First-principles data

HSE06 run on SiO2 (silica) (C222_1, orthorhombic) finished: theoretical minimum direct band gap = 7.492 eV [experiment: SiO2 (P42/mnm): optical gap 8.75 eV (single crystal, 290 K, optical absorption threshold)]
rVV10 run on N2SeS2O2 (C2/c), at 2 GPa finished: theoretical minimum direct band gap = 1.160 eV
RS-DDH+SOC run on Mg3Zn4S7 (R3m) finished: theoretical minimum direct band gap = 3.770 eV
GW (G₀W₀@HSE06) run on Au2BrI (P-421m) finished: theoretical minimum direct band gap = 2.819 eV